According to rVV10, orthorhombic MoNbS$_4$ (Pmma) has a formation energy of -1.06 eV per atom. According to PET-MAD-S 1.6 (machine-learned potential), cubic LuCu$_5$ has a formation energy of -0.18 eV per atom. When it is measured, the formation enthalpy is -113 kJ/mol, or -0.195 eV per atom (give or take 0.02, by direct synthesis calorimetry). According to PET-OMat-S (machine-learned potential), cubic TiV$_4$W (F-43m) has a formation energy of -0.04 eV per atom. According to LAK, rhombohedral H$_4$SnNCl$_3$ (R3) has a formation energy of -0.87 eV per atom. At the GGA-PBEsol level, tetragonal Yb$_4$As$_2$O (I4/mmm) shows a formation energy of -1.95 eV per atom. At the GGA-PBEsol level, orthorhombic MnB$_4$ (Immm) shows a formation energy of -0.32 eV per atom. According to MACE-MPA-0+D3(BJ) (machine-learned potential), monoclinic Cu$_2$B$_2$SSe$_3$ (Pc) has a formation energy of -0.20 eV per atom. At the rev-vdW-DF2 level, trigonal WHfS$_2$Se$_2$ (P3m1) shows a formation energy of -0.97 eV per atom. At the r2SCAN+rVV10 level, trigonal Ga$_5$In$_3$N$_7$As (P3m1) shows a formation energy of -0.30 eV per atom. At the rSCAN level, Hf2Rh (I4/mmm) (remark: doubtful: it includes the strain energy of another functional's geometry) shows a formation energy of -0.66 eV per atom. Experimentally, Hf2Rh (Fd-3m) has a formation enthalpy of -201 kJ/mol (give or take 0.016). According to GGA-PBEsol, tetragonal MnPtCu$_2$ (P4/mmm) has a formation energy of -0.13 eV per atom. At the SevenNet-0 (machine-learned potential) level, orthorhombic Na$_2$Bi$_2$O$_2$SSe (Cmm2) (Cmm2 order) shows a formation energy of -0.96 eV per atom.